Calculated properties

Within DFT-HSE06, Tc₃Sb₃As₄ (No. 229) is found to have a calculated band gap of 0.00 eV. germanium(IV) sulfate (No. 14) was studied in DFT-HSE06, where its calculated band gap equals 4.47 eV. Within DFT-HSE06, Nb₃VO₆(SO₄)₄ (No. 3) is found to have a calculated band gap of 2.75 eV. Be4TeSe3 (P3m1) was studied in HSE06 with spin-orbit coupling, where its calculated band gap equals 2.24 eV. Within DD-r2SCANH with spin-orbit coupling, InAl₂Sb₃ (No. 36) is found to have a calculated band gap of 1.22 eV. ordered Sr₀.₂₅Ca₀.₇₅Se (No. 186) was studied in DFT-HSE06, where its calculated band gap equals 2.97 eV. Within DFT-HSE06, RbKCuVSe₄ (No. 15) is found to have a calculated band gap of 1.94 eV. Within DFT-r2SCAN, NiTi₂Te₄ (No. 11) is found to have a calculated band gap of 0.00 eV. Within DFT-r2SCAN, Rb₂CaHgF₆ (No. 11) is found to have a calculated band gap of 3.11 eV. Within QSGW, Li4GaAl3O8 (R-3m) is found to have a calculated band gap of 10.30 eV. Measurements on TeO3 (R-3c) find an optical gap of 3.1 eV (at an unstated temperature, by diffuse reflectance). β-tellurium(VI) oxide was studied in r2SCANh, where its calculated band gap equals 2.90 eV. Within HSEsol, Dy₁₅AsO₂₄ (No. 146) (remark: 4f levels left out) is found to have a calculated band gap of 4.24 eV. Within DFT-HSE06, TbCuS₂ (No. 14) (remark: 4f levels left out) is found to have a calculated band gap of 2.17 eV. Within DFT-HSE06, Fr2Mo2O7 (P-1) is found to have a calculated band gap of 5.60 eV. ordered Ga₀.₅Al₀.₅Sb (No. 122) was studied in DFT-HSE06, where its calculated band gap equals 1.40 eV. Within DFT-HSE06, Li₁₀Ca₄CdSi₅S₂₀ (No. 23) is found to have a calculated band gap of 2.63 eV.